Computed values

HSE predicts that CsCdP [P6_3/mmc] has a computed band gap of 0.97 eV. HSE predicts that YCrB4 [Pbam] has a computed band gap of 0.00 eV. As measured, it has a band gap of 0.17 eV.